DFT results

Task: estimate the DFT-r2SCAN result for the CsGaTe2 (110) surface in C2/c.
Answer: γ_surf 0.10 J m⁻²

Task: estimate the DFT-r2SCAN result for Ru3GaGe2 in P-3m1.
Answer: calculated density 10.61 g/cm3, formation energy ΔE_cp relative to the most competing phases 4 meV/atom, crystal binding energy relative to isolated atoms 5.20 eV atom⁻¹ and density of states at the Fermi energy 0.26 per eV per atom

Task: estimate the DFT-r2SCAN result for MgHf2N3 in Immm (slab: large).
Answer: hydrogen adsorption energy calculated with the r²SCAN functional -0.47 eV

Task: estimate the DFT-r2SCAN result for Sc2HfTiIr4 in Pm.
Answer: volume 16.4 Å3/atom

Q: What does DFT-r2SCAN give for Mo2P3 in P-6m2?
A: The heat of formation is -0.61 eV atom⁻¹.

Task: estimate the DD-RSH-CAM with spin-orbit coupling result for W3SeF16 in P-1.
Answer: calculated energy by which the lowest direct gap exceeds the band gap with the DD-RSH-CAM functional 0.02 eV

Q: What does a learned potential, on a structure that the potential relaxed and DFT didn't give for Zr2Nb4PbSnC4 in P3m1?
A: The MLIP-relaxed volume (no DFT relaxation) is 15.34 Å3/atom, the E_f (MLIP energy and geometry, not DFT-relaxed) is -0.623 eV atom⁻¹ and the MLIP energy above competing phases (MLIP-relaxed structure, no DFT relaxation) is 103 meV/atom.

Q: What does DFT-r2SCAN give for Ti7Pd11In2 in Imm2?
A: The volume is 15.8 Å3/atom.

Q: What does DFT-r2SCAN give for InAl2Sb3 in Cmc21?
A: The heat of formation is -0.26 eV atom⁻¹.

Task: estimate the DFT-r2SCAN result for Mo3N2 in P6_3/mcm.
Answer: calculated density 9.34 g/cm3, crystal binding energy relative to isolated atoms 5.74 eV atom⁻¹ and density of states at the Fermi energy 0.247 per eV per atom

Task: estimate the band alignment in G0W0 (on r2SCAN's bands) result for the LiGeSeS (111) surface in P1 (against: water) (remark: a learned potential puts a cut that couldn't be used 0.14 J/m² lower).
Answer: G0W0 ionization potential 6.32 eV, E_vac − E_CBM (G_0W_0) 3.50 eV, CBM energy above the H⁺/H₂ redox level at pH 7 (G₀W₀) 0.52 eV, depth of the G₀W₀ valence band maximum below the water oxidation level at pH 7 1.07 eV and limiting overpotential available for splitting neutral water at the most stable facet from one-shot GW 0.52 eV

Q: What does DFT-r2SCAN give for Cu2Au4Al3 in Imm2?
A: The calculated density is 12.17 g/cm3, the formation energy ΔE_cp relative to the most competing phases is 21 meV/atom, the crystal binding energy relative to isolated atoms is 3.87 eV atom⁻¹ and the density of states at the Fermi energy is 0.24 per eV per atom.

Q: What does DFT-HSE06 give for Na3Si2B6 in P-3m1?
A: The calculated band gap E_g is 1.54 eV.

Q: What does DFT-r2SCAN give for the (0001) surface of TlAgMgCdSe4 in P3m1?
A: The γ_surf is 0.07 J m⁻².

Task: estimate the DFT-HSE06 result for MgSn2O5 in Cmcm.
Answer: calculated minimum direct energy gap 3.75 eV

Q: What does DFT-r2SCAN give for Na3LiSn2O6 in C2/m?
A: The bulk modulus B_0 is 98 GPa.

Q: What does DFT-r2SCAN give for RbCuZnTe2 in Cm (NSP calculation)?
A: The heat of formation is -0.65 eV atom⁻¹.

Q: What does the study of adsorption in HSE06+D4 (starting from r2SCAN's structures) give for the (001) surface of CuAg5 in P4/mmm (remark: on one of two sides that nearly tie)?
A: The adsorption energy of hydrogen from HSE06 with the D4 dispersion correction is 0.06 eV, the HSE06-D4 adsorption energy of CO is -0.27 eV and the difference in adsorption energies (H minus CO) at the HSE06-D4 level is 0.34 eV.

Q: What does PBE0 give for Ba2GaTaO6 in Fm-3m?
A: The calculated band gap E_g is 6.34 eV.

Task: estimate the r2SCAN for the defects, against the other code's G0W0 band edges result for Ba3TiO5 in P4/ncc.
Answer: E_CBM(G0W0) − E_F at the n-type doping limit 0.19 eV

Q: What does DFT-r2SCAN give for TaNi5Be2 in P4/mmm?
A: The volume is 10.4 Å3/atom.

Task: estimate the DFT-r2SCAN result for Ni5Si in Cmmm.
Answer: minimum anti-site pair energy 0.55 eV

Q: What does DFT-HSE06 give for scheelite LuVO4?
A: The calculated minimum direct energy gap is 4.33 eV, the calculated density is 7.06 g/cm3 and the formation energy ΔE_cp relative to the most competing phases is 44 meV/atom.
In experiments on LuVO4 (I41/amd), the band gap is 3.79 eV (normal-incidence reflectance maximum). In experiments on LuVO4 (zircon type, I41/amd), the density is 6.23 g/cm³.

Task: estimate the DFT-r2SCAN result for HfAs2 in Pnma.
Answer: heat of formation -0.85 eV atom⁻¹